Calculated properties

[PBEsol+D3(BJ)] famatinite Ga3AlAs4: volume = 22 Å³ per atom
[rigid-ion Morse (force field)] delafossite copper aluminum dioxide (R-3m, No. 166), -0.75% [11-20] uniaxial strain: volume = 10 Å³ per atom [expt.: unstrained CuAlO2 (R-3m): volume = 10.04 Å³/atom (diffraction)]
[DFT (PBEsol)] NiAs-type SnCu (P63/mmc), -1.2% biaxial strain in the (0001) plane: volume = 18 Å³ per atom [expt.: unstrained SnCu (P63/mmc): volume = 19.33 Å³/atom (diffraction)]
[DFT (PBEsol)] magnesium zinc oxide MgZnO2 (R-3m, No. 166), (11-20) in-plane biaxial strain of +0.75% (remark: without LO-TO splitting): highest Γ-point phonon frequency = 528 1/cm